{"formula": "In3PAsSb", "sg": "P3m1, No. 156", "xc": "PET-OMAD-S (machine-learned potential)", "remark": "without LO-TO splitting", "top optical phonon [cm⁻¹]": 301}
{"formula": "hexagonal indium(III) nitride", "xc": "LDA", "elastic constant C44 [GPa]": 49.40, "Poisson's ratio (Hill average)": 0.327, "Vickers hardness (empirical estimate) [GPa]": 8.512, "longitudinal speed of sound in a polycrystal [km/s]": 5.599, "transverse speed of sound in a polycrystal [km/s]": 2.837, "elastic Debye temperature [K]": 381.6, "measured": "Vickers hardness = 11.2 GPa, Debye temperature = 660 K (wurtzite, calorimetric, calorimetry); InN (P63mc): C44 = 55 GPa (film, grazing-incidence inelastic x-ray scattering)"}
{"formula": "CoFe3B4", "sg": "Imm2, No. 44", "xc": "MACE-MPA-0 (machine-learned potential)", "remark": "without LO-TO splitting", "top optical phonon [cm⁻¹]": 772}
{"formula": "Cu3Ir", "sg": "I4/mmm, No. 139", "xc": "PET-OMat-S (machine-learned potential)", "bulk modulus [GPa]": 181}